According to rev-vdW-DF2, titanium selenide (TiSe5) (space group Cmcm) ((010) in-plane biaxial strain of +2.4%) (remark: doubtful) has an imaginary refractive index (589 nm) of 2.321.
According to r²SCAN, 2H-ScCuO2 has an average volume per atom of 13 Å3/atom. When it is measured, the volume is 12.74 Å³/atom (290 K, diffraction).
At the PBEsol level, HgCdSTe (space group R3m) shows a C44 of 11.99 GPa, a ν (Hill average) of 0.364, a polycrystalline longitudinal elastic wave velocity vl of 3.178 km/s, an isotropic aggregate VS of 1.468 km/s and a Debye characteristic temperature from elastic data of 159.0 K.
According to PET-OMat-S (machine-learned potential), strontium scandium sulfide (SrScS2) (space group Imma) (C2/m configuration) has an isotropic aggregate VS of 3.392 km/s and a Debye characteristic temperature from elastic data of 398.0 K.
According to PBEsol, B2Al4N3As3 (space group P3m1) has an average volume per atom of 13 Å3/atom.
At the r²SCAN level, calcium scandium palladium germanide (Ca2ScPd4Ge3) (space group P-4m2) shows a formation energy per atom of -0.8 eV atom⁻¹.
According to PET-MAD-S 1.6 (machine-learned potential), intermetallic PtCu3 (space group P4/nmm) ((001) in-plane biaxial strain of +1.2%) has an elastic strain energy of 0.994 meV/atom and a ⟨σ∥⟩ (tension positive) of 0.968 GPa.
According to PBEsol, intermetallic MoCo2Ti (space group I-4m2) (at 10 GPa) has an average DOS within approximately ±0.2 eV of the Fermi level of 1.010 states/eV per atom, a mean Fermi speed of 2.624 10⁵ m/s and an enthalpy relative to the I4/mmm phase of 67.41 meV/atom.
According to r²SCAN, strontium phosphide (SrP3) (space group C2/m) (at 3 GPa) has a unit-cell parameter a of 9.098 Å, a b of 7.219 Å, a lattice parameter c of 5.604 Å, a mass per unit volume of 3.549 g/cc, a mean nearest-neighbour (NN) spacing of 2.382 Å and a minimum first-shell coordination distance d_min of Sr of 3.000 Å. In the lab, SrP3 (C2/m) shows a = 9.199 Å (quoted crystal data, on the paper's own axes).
According to r²SCAN, iridium germanide (IrGe) (space group Pnma) (at 9 GPa) has an average DOS within approximately ±0.2 eV of the Fermi level of 0.480 states/eV per atom.
At the SevenNet-l3i5 (machine-learned potential) level, gallium indium nitride (GaIn3N4) (space group C2/m) shows an average volume per atom of 12 Å3/atom.
At the SCAN level, BaTiIrGa (space group F-43m) shows a formation energy per atom of 0.1 eV atom⁻¹.